Calculated properties

At the DFT (PBEsol) level, zinc-blende MnN [F-43m] shows an elastic shear modulus of 33 GPa and an E-modulus of 97 GPa.
At the Boltzmann equation in r2SCAN+rVV10 level, ordered MgTe0.25Se0.75 [R3m] shows a ratio of coherence conductivity κc to total lattice thermal conductivity κL at 300 K (BTE with the r2SCAN functional) of 1.05 %, a ratio of κL in the most conductive direction to that in the least conductive at 300 K (Boltzmann transport, r²SCAN) of 1.58, a minimum over directions of the lattice thermal conductivity (LTC) at 300 K using r²SCAN with a dispersion correction of 8.30 W/m-K, a mean ratio of phonon line width to phonon frequency at 300 K (DFT-BTE, r2SCAN) of 0.76 % and an average lattice thermal conductivity at 300 K from the Boltzmann transport equation with r2SCAN of 11.49 W/m-K.
At the HSE06 hybrid DFT level, N2SnZn [P3m1] shows a calculated band-gap energy of 1.77 eV.
At the r2SCAN meta-GGA level, the (201) surface plane of B2TcTi [Pnma] shows a surface energy σ of 2.94 J/m2.
At the r2SCAN meta-GGA level, Al2BOs2Th [P4/mmm] shows a bulk modulus B of 182 GPa.
At the r2SCAN meta-GGA level, AlN3Ti4 MAX phase shows a minimum plasma energy ħω_p over all directions of 1.66 eV, a maximum plasma frequency over all directions of 1.79 eV, a plasma frequency along the a axis of 1.66 eV, a b-axis plasma energy ħω_p of 1.66 eV, a plasma energy along the c direction of 1.79 eV and a √⟨v_F²⟩ of 2.99 10⁵ m/s.
According to r2SCAN meta-GGA, the (151) surface of SrAg4Ge2 [Cmmm] has a work function Φ of 3.71 eV.
At the optB88-vdW level, Ti2FeSi2 [C2/m] shows an E_form of -0.66 eV atom⁻¹.
According to DD-r2SCANH with spin-orbit coupling, Al2GeMgN4 [I-42m] has a calculated band-gap energy of 5.59 eV.
According to r2SCAN+U, Ag2MnV2O7 [P-421m] has a lowest optic-mode frequency ω_opt,min of -15 cm^-1.
According to r2SCAN meta-GGA, AgCd2InS4 [Cm] has a bulk modulus B of 57 GPa.
At the r2SCAN+U level, Cs4FeMo3O12 [Cc] shows a lowest zone-center optical phonon frequency of 18 cm^-1.
At the r2SCAN+rVV10 level, CdCu2GeSTe3 [Cm] shows a smallest zone-centre mode Grüneisen parameter γi (ω > 50 cm⁻¹) of -0.24, a mode Grüneisen parameter γi for the highest zone-centre optical mode of 1.72, a pressure derivative of the highest Raman-active phonon frequency of 9.24 cm⁻¹ per GPa, a pressure coefficient of the highest zone-center phonon frequency of 9.24 cm⁻¹ per GPa, a maximum zone-center phonon frequency without the nonanalytic correction of 318 cm^-1 and a hydrostatic bulk modulus of 59 GPa.
At the DFT (PBEsol) level, O7TiV2 [Pa-3] shows a V/N of 15.8 Å³/atom.
According to r2SCAN meta-GGA, monoclinic LaO4Ta has an ε_inf of 4.72, a lowest zone-center optical phonon frequency of 30 cm^-1 and a top of the phonon spectrum at Γ with the LO–TO correction applied of 866 cm^-1. Measurements on it find an electronic permittivity of 4.63 (monoclinic P21/c, ceramic, 300 K, infrared reflectivity fit).
According to r2SCANh, CuIn2AsTe2 [I-4m2] has a calculated band-gap energy of 0.63 eV.